DFT results

## Cu<sub>2</sub>MnGaSe<sub>4</sub> (space group I-4), +1% [001] uniaxial strain
PBEsol results
lattice parameter along the a axis: 5.499 Å
unit cell dimension c: 11.30 Å
density: 5.517 g/cm^3
average nearest-neighbour interatomic distance: 2.390 Å
distance from gallium to the closest atom in its first coordination shell: 2.429 Å
longest Ga–neighbour distance in the first coordination sphere: 2.429 Å

## hcp Ir (space group P6<sub>3</sub>/mmc), -3% equibiaxial strain in (0001)
TPSS results
volume per atom: 13.9 Å^3/atom
observed: unstrained Ir (Fm-3m): volume = 14.15 Å³/atom (diffraction)

## ordered MoS<sub>1.75</sub>Se<sub>0.25</sub> (space group P3m1), ε<sub>biax</sub> = -1.5% in the (0001) plane, all other strains zero
optB88-vdW results
calculated band gap E<sub>g</sub>: 0.62 eV

## GeBi<sub>2</sub>Se<sub>2</sub>Te<sub>2</sub> (space group Imm2)
LDA results
ΔH<sub>f</sub>: -0.08 eV/atom

## Bi<sub>2</sub>RuFeO<sub>6</sub> (space group R3), -1% equibiaxial strain in (0001)
PBEsol results
remark: doubtful: the average over energy may be far from the value at the Fermi level itself, and can even change the other way
electronic density of states near the Fermi level (within about 0.2 eV): 0.676 states/eV per atom

## MnPS<sub>3</sub> (space group C2/m), +0.75% [010] uniaxial strain
rev-vdW-DF2 results
net spin moment: 0.00 μB/atom

## CoAgSn<sub>2</sub> (space group Pmn2<sub>1</sub>)
PBEsol results
ΔH<sub>f</sub>: 0.06 eV/atom

## Zr2Sn2Te3Se5, sheet
PBE results
electronic density of states near the Fermi level (within about 0.2 eV): 0.203 states/eV per atom

## SnHfS2Se2, sheet
HSE06 results
calculated minimum vertical band gap: 0.973 eV

## Ti2TaNbB8 (space group Pmmm), +1.5% biaxial strain in the (100) plane
PET-OMat-S (machine-learned potential) results
volume per atom: 9.1 Å^3/atom

## Sc3NTe3 (space group P-62m)
PBEsol results
volume per atom: 23.6 Å^3/atom

## In<sub>2</sub>GeGa<sub>2</sub>Te<sub>5</sub> (space group R3m), ε<sub>biax</sub> = -1.5% in the (0001) plane, all other strains zero
PBEsol results
electronic density of states near the Fermi level (within about 0.2 eV): 0.404 states/eV per atom
avg. in-plane stress (+ = tension): -1.775 GPa